ZrTaAlC (P-3m1) by HSE06 hybrid DFT → calculated bandgap energy 0.00 eV
orthorhombic Al4CO4 (Cmc21), +2% uniaxial deformation along [010], cell otherwise fixed by HSE06 hybrid DFT → calculated bandgap energy 5.17 eV
wurtzite ZnTe (P63mc), -0.75% biaxial strain in the (10-10) plane by bond-order (force field) → energy relative to the unstrained structure 0.888 meV atom⁻¹, average in-plane stress (tensile positive) -0.699 GPa
tetragonal CuAlI4 (I-4) by DFT (PBEsol) → ΔHf -0.69 eV atom⁻¹
CaO, uniaxial [110] strain of -1.5% by DD-RSH-CAM → calculated bandgap energy 6.94 eV [experimental value: unstrained CaO (NaCl type, Fm-3m): band gap = 7.0 eV (approximate value)]
monoclinic Rb2CuAgZn2Se4 (C2/m) by HSE06 hybrid DFT → ΔHf -0.84 eV atom⁻¹
monoclinic MoC (P21/m) by PET-OMat-S (machine-learned potential) → ω_max(Γ) of the simulation cell 591.4 cm⁻¹
rhombohedral Sn3TeSe5 (R3), under biaxial strain of -0.75% in the (0001) plane by r2SCAN+rVV10 → lattice parameter a 6.662 Å, unit-cell parameter c 19.14 Å, density 5.949 g/cm³, mean nearest-neighbour (NN) spacing 2.726 Å, minimum distance from Sn to its nearest neighbors 2.704 Å, longest Sn bond length in the first coordination shell 2.893 Å
BaSb2B2O7 (R32) by DFT (PBEsol) → harmonic mean of the directional hole effective masses 1.053 mₑ, Hill-averaged shear modulus GH 25.31 GPa, modulus of elasticity (Hill average) 68.84 GPa, second-order elastic constant C11 158.5 GPa, second-order elastic constant C12 81.76 GPa
tetragonal Pt2SSe (P-4m2) by DFT (PBEsol) → average volume per atom 19.7 A^3/atom
monoclinic KCP (Cc) by TM → average volume per atom 28.2 A^3/atom
tetragonal Nb3Mo2Rh (P4/mmm) by DFT (PBEsol) (remark: without LO-TO splitting) → ω_max(Γ) 256 cm⁻¹
orthorhombic LaNi2PO (Cmcm) by r2SCAN meta-GGA → min. optical phonon freq. at Γ (imag. as negative) 77.92 cm⁻¹
orthorhombic InAlBi2 (Pmmn), fixed InAlSb2 cell by r2SCAN meta-GGA → mean density of states in a window of roughly ±0.2 eV centred on EF 0.375 states/eV per atom
La2Ru2GeSi (P4mm), at 4 GPa by HSEsol → mean density of states in a window of roughly ±0.2 eV centred on EF 0.623 states/eV per atom
TaP (R3m) by rSCAN → calculated bandgap energy 0.00 eV [experimental value: TaP (I41md): band gap = 0 eV (metallic, no gap)]
In2Ti2O7 (C2/m) by r2SCAN+D3(BJ)-ATM (remark: doubtful) → electron effective mass 0.89 mₑ
cubic Ni7Zn (Fm-3m) by MACE-MPA-0 (machine-learned potential) → average volume per atom 11.1 A^3/atom
Mg3Zn2Se5 (I-4m2), +3% uniaxial strain along [110], other dimensions held by HSE06 hybrid DFT → calculated direct gap Eg,dir 2.829 eV
tetragonal MoB2 (I41/amd) by r2SCAN meta-GGA → ρ(300 K) 32.7 micro-ohm cm [experimental value: MoB2 (phase not stated): resistivity = 45 μΩ cm (293 K)]
LaYAgZn (P4mm) by PET-MAD-S 1.6 (machine-learned potential) (remark: without LO-TO splitting) → ω_max(Γ) 137 cm⁻¹
triclinic OsSi4P4 (P1), uniaxial [010] strain of +1.5% by DFT (PBEsol) → energy relative to the unstrained structure 2.446 meV atom⁻¹, uniaxial stress (+ tensile, − compressive) 3.135 GPa
Zn2Cd3SSe4 (Imm2) by Stillinger-Weber (force field) → average volume per atom 25.1 A^3/atom
cubic Mn2FeSi (F-43m) by HSE06 hybrid DFT (remark: not the ground state; doubtful) → average volume per atom 14.0 A^3/atom
tetragonal NdOs2Al2B (P4/mmm) by TM (remark: doubtful: the cell isn't fully relaxed) → net magnetization 0.56 μB/atom
NaScSTe (Cc) by HSE06 hybrid DFT (remark: doubtful: it includes the strain energy of another functional's geometry) → ΔHf -1.55 eV atom⁻¹
orthorhombic Ga5As4Sb (Imm2) by GFN1-xTB (tight binding) → bulk modulus B 56 GPa
tetragonal Nb3MoRu2 (P4/mmm) by HSE12s → average volume per atom 15.8 A^3/atom
rhombohedral Cd2Zn5Te7 (R3m) by r2SCAN meta-GGA → ΔHf -0.54 eV atom⁻¹
hexagonal NaCuS (P-6m2) by r2SCAN meta-GGA → lattice thermal conductivity κL along c at room temperature 1.720 W/mK, mean phonon thermal conductivity κph at room temperature, excluding phonon-isotope scattering 2.908 W/mK
K2Ca2SbAs (P4mm) by MACE-MPA-0+D3(BJ) (machine-learned potential) → min. optical phonon freq. at Γ (imag. as negative) 67.37 cm⁻¹
Ir3Zn (Pmmm) by DFT (PBEsol) → ρ(300 K) 13.7 micro-ohm cm